DFT results

With PBE, we obtain for tetragonal Ba₂Mn₃As₂O₂ (I4/mmm, no. 139) (remark: not the ground state) a net magnetic moment μ of 0.77 μB/atom.

With PBE+D3(BJ), we obtain for trigonal Pt₂S₃Se (P3m1, no. 156) an average volume per atom of 19.1 Å3/atom.

Calculations on rhombohedral ZnZrH₆ (R-3m, no. 166) (P = 5 GPa) with PBEsol yield an average volume per atom of 6.4 Å3/atom.

With PBEsol, we obtain for rhombohedral Sr₄ZrO₆ (R-3c, no. 167) a calculated minimum direct band gap of 3.658 eV.

With PBEsol, we obtain for monoclinic Hf₂WTiO₈ (Pm, no. 6) (-0.8% biaxial strain parallel to (001)) an average volume per atom of 11.5 Å3/atom.

Calculations on orthorhombic CrB₄ (chromium tetraboride) (Immm, no. 71) (+3% biaxial strain parallel to (010)) with PBEsol yield a mean density of states in a window of roughly ±0.2 eV centred on E_F of 0.121 states/eV per atom, an energy relative to the unstrained structure of 30.21 meV per atom and an average in-plane normal stress (+ tensile, − compressive) of 21.52 GPa.

With GW (G0W0@LDA), we obtain for orthorhombic BaTiO₂S (Pmm2, no. 25) a calculated minimum direct band gap of 3.036 eV.

With LDA, we obtain for SiGe7 (Amm2) (+1.2% shear strain between [100] and [010]) an energy relative to the unstrained structure of 0.420 meV per atom and a tangential stress of 0.522 GPa.

With PBEsol, we obtain for monoclinic In₂Ga₃AlN₆ (Cm, no. 8) (-0.75% biaxial strain parallel to (100)) an average electron effective mass of 0.11 m0.

Calculations on C40 chromium disilicide with r²SCAN (remark: without LO-TO splitting) yield a highest Γ-point phonon frequency of 491 cm-1. When it is measured, the highest zone-centre phonon is 456 cm⁻¹ (single crystal, 295 K, circularly polarised Raman).

With PBE+D3(BJ), we obtain for W3VS4Te4 (Pm) an average volume per atom of 21.2 Å3/atom.

With LDA+U, we obtain for HfTiO4 (I-4m2) (+1% biaxial strain in the (001) plane) an energy relative to the unstrained structure of 2.408 meV per atom and an average in-plane normal stress (+ tensile, − compressive) of 3.166 GPa.

Calculations on tetragonal GeZr₃O₈ (I4/mmm, no. 139) with r²SCAN yield an average volume per atom of 10.5 Å3/atom. Experimentally, GeZr3O8 (I-42m) has a volume of 10.91 Å³/atom (diffraction).

With PBEsol, we obtain for SiSn (P63/mmc) a mean density of states in a window of roughly ±0.2 eV centred on E_F of 0.522 states/eV per atom, an average band velocity magnitude at E_F of 10.55 10⁵ m/s and a ΔE relative to R3m of 171.6 meV per atom.

With PBEsol, we obtain for cubic PbHfO3 (Pm-3m) an average electron effective mass of 0.27 m0.

With r²SCAN+rVV10, we obtain for Sn2AsBr (Amm2) (at 0.5 GPa) (remark: doubtful) a mean density of states in a window of roughly ±0.2 eV centred on E_F of 0.096 states/eV per atom.

Calculations on monoclinic TaNbC₂ (C2/m, no. 12) (with the lattice vectors of TaNbN₂) with LDA yield a calculated band gap E_g of 0.00 eV.

With GFN1-xTB (tight binding), we obtain for orthorhombic Ge₃Si₇ (Imm2, no. 44) a K_0 of 80 GPa.

Calculations on trigonal Li₂AlGa₂As (P3m1, no. 156) (+1.5% biaxial strain parallel to (10-10)) with PET-OMat-S (machine-learned potential) yield an energy relative to the unstrained structure of 2.205 meV per atom and an average in-plane normal stress (+ tensile, − compressive) of 1.264 GPa.

Calculations on rhombohedral TiAlI₆ (R3, no. 146) with LDA yield a heat of formation of -1.25 eV per atom.

Calculations on trigonal Al₂NP (P3m1, no. 156) with vdW-DF yield a K_0 of 101 GPa.

Calculations on trigonal selenium (P3₂21, no. 154) (-1.2% biaxial strain parallel to (0001)) with MACE-MPA-0+D3(BJ) (machine-learned potential) (remark: doubtful: it relaxed to a cell whose proportions differ from the given one's by over 8%; without LO-TO splitting) yield a highest Γ-point phonon frequency of 201 cm-1. Measurements on unstrained Se (trigonal, P3121) find a highest zone-centre phonon of 29.5 meV, or 238 cm⁻¹ (A1 mode, Raman).

With r²SCAN, we obtain for Sc3HfRu8 (R3m) a heat of formation of -0.38 eV per atom.

With PBEsol, we obtain for dhcp lanthanum a mass density of 6.739 g/cm3, an average nearest-neighbor distance of 3.617 Å, an a of 3.672 Å, a cell length c of 11.72 Å and an average distance from the La site to its 12 nearest neighbors of 3.645 Å. Experimentally, La (P63/mmc) has a density of 6.17 g/cm³ (hexagonal close-packed, 293 K) and a = 3.77, c = 12.159 Å (double hcp, 298 K).